compound  symmetry  case  experimental value  method  remark  result
SnSbO2I  I4mm  -  -  DFT (PBEsol)  -  VRH shear modulus G 28.68 GPa; modulus of elasticity (Hill average) 72.38 GPa; elastic tensor component C11 112.7 GPa; elastic tensor component C12 65.75 GPa; elastic tensor component C13 31.17 GPa
ScGaAlN₃  Imm2  at 7.5 GPa  -  DFT-LDA  -  V/N 9 Å³ per atom
La₄PtIn₃  Pmm2  -  -  DFT (r2SCAN)  -  wavenumber of the lowest-lying optical phonon at the Brillouin zone centre (negative if imaginary) -26.90 cm-1
PdMn₈  I4/mmm  lattice parameters set to PdNi₈ values  -  HISS  -  D(E) averaged from about 0.2 eV below to about 0.2 eV above E_F 0.565 states/eV per atom
NaMg₂AlS₄  I4̄2m  +1.2% (100) biaxial strain  -  r2SCAN+D3(BJ)  -  ε_s 6
ScInAl₂N₄  P2/m  -  -  DFT (r2SCAN)  -  heat of formation -1.2 eV per atom
MgMoN2  P63/mmc  +2% uniaxial strain along [0001], other dimensions held  -  hybrid DFT (HSE06)  -  theoretical E_g 1.4 eV
fluorite-type PtSn₂  Fm3̄m  -1% (111) biaxial strain  -  PET-OMAD-S (machine-learned potential)  -  wavenumber of the lowest-lying optical phonon at the Brillouin zone centre (negative if imaginary) 121.5 cm-1
YScCu₂  P4/mmm  -  -  hybrid DFT (HSE06)  -  elastic tensor component C13 55.86 GPa; elastic tensor component C33 129.1 GPa; elastic tensor component C44 35.63 GPa; Voigt-Reuss-Hill Poisson ratio ν_VRH 0.296; longitudinal acoustic velocity (polycrystalline average) 4.707 km s⁻¹; S-wave velocity of the polycrystalline material 2.531 km s⁻¹
AuAg₄In  P3m1  -  -  r2SCAN+SOC  -  V/N 18 Å³ per atom
BaPdSnSi₂  I4mm  strained +1.5% in shear between [001] and [110]  -  hybrid DFT (HSE06)  -  theoretical E_g 0.0 eV
Pt₂Cd₃  P3̄m1  -  -  DFT (PBEsol)  -  bulk elastic modulus 120 GPa
MnCo3  Pm-3m  -  Co0.75Mn0.25 (alloy, Fm-3m): ordered moment 0.6 μB (for Co, average moment)  r2SCAN+rVV10  -  D(E) averaged from about 0.2 eV below to about 0.2 eV above E_F 0.760 states/eV per atom; mean Fermi speed 3.191 10⁵ m/s; spin polarization ratio near the Fermi energy -59.08 %; largest local magnetic moment (spin contribution) 3.521 μ_B
YNi  Cmcm  -  YNi (Pnma): volume 20.34 Å³/atom (diffraction)  DFT (PBEsol)  -  V/N 19 Å³ per atom
B2Al3N3P2  R3m  -  -  DFT (r2SCAN)  -  V/N 11 Å³ per atom
CaScCo₂Pb₂  P3̄m1  -  -  DFT (r2SCAN)  -  D(E) averaged from about 0.2 eV below to about 0.2 eV above E_F 0.679 states/eV per atom
Ba₂SrNBi  P4/mmm  -  -  hybrid DFT (HSE06)  -  heat of formation -0.9 eV per atom
Mg₂ScTaO₆  R3  +1.5% (0001) biaxial strain  -  DFT (r2SCAN)  -  V/N 11 Å³ per atom
Ruddlesden-Popper strontium orthotitanate  I4/mmm  strained +3.6% in shear between [110] and [001]  unstrained Sr2TiO4 (I4/mmm): highest zone-centre phonon 578 cm⁻¹ (powder, Raman)  DFT (PBEsol)  without LO-TO splitting  highest-frequency Γ mode without LO–TO splitting 558 cm-1
Y₄N₂BrCl₅  Cm  -  -  hybrid DFT (HSE06)  -  harmonic average of the effective mass of holes over crystal directions 2.442 m_0; ΔH_mix relative to Y₂NCl₃ (C2/m) and Y₂NBr₃ (C2/m) -1.169 meV atom⁻¹
WMo₃  Immm  -  -  r2SCAN+SOC  -  V/N 16 Å³ per atom
YV₂Sn₂  I4/mmm  -  -  DFT (PBEsol)  without LO-TO splitting  highest-frequency Γ mode without LO–TO splitting 271 cm-1
CoAsO₄  C2/m  -2.4% (100) biaxial strain  -  MGGAC  -  theoretical smallest direct gap 2.971 eV
Zn₅Ge  C2/m  -  -  DFT (PBEsol)  without LO-TO splitting  highest-frequency Γ mode without LO–TO splitting 195 cm-1
Ga3AlN4  P-43m  -  -  DFT (r2SCAN)  without LO-TO splitting  highest-frequency Γ mode without LO–TO splitting 712 cm-1
ScHfTaO₆  P4₂nm  -  -  evGW0@r2SCAN  -  theoretical E_g 5.5 eV
VInSbF₆  P3  +2% (0001) biaxial strain  -  r2SCAN+rVV10  without LO-TO splitting  highest-frequency Γ mode without LO–TO splitting 456 cm-1
NaLiBe₂Sb₂  P3̄m1  uniaxial [112̄0] strain of +3.6%, laterally clamped  -  evGW0@r2SCAN  -  theoretical smallest direct gap 1.965 eV
GaAl₂As₂Sb  Imm2  -  -  BEEF-vdW  -  theoretical E_g 0.9 eV
stannite Cu2ZnSiTe4  I-42m  -  band gap 1.47 eV (tetragonal)  BEEF-vdW  -  theoretical E_g 0.2 eV
GaAl₃BAs₅  R3m  -  -  DFT (r2SCAN)  without LO-TO splitting  highest-frequency Γ mode without LO–TO splitting 641 cm-1
PoGa₂S₄  I4/m  (001)-plane biaxial strain: +3.6%, cell clamped out of plane  -  MN15-L  -  theoretical smallest direct gap 2.256 eV